formula	space group	system	functional	computed minimum vertical band gap [eV]	experimental value
tetragonal ZrGeO4	I41/a, tetragonal	-	PBEsol	4.017	-
MgGeN2	R-3m	-	GLLB-SC	4.631	MgGeN2 (Pna21): band gap = 4.28 eV (film, optical transmittance)
CuAu-ordered InGaP2	-	+1.5% (001) biaxial strain	rev-vdW-DF2	0.680	unstrained InGaP2 (alloy, F-43m): band gap = 1.9 eV (295 K)
rhombohedral KYO2	R-3m, rhombohedral	-	HSE06	5.849	-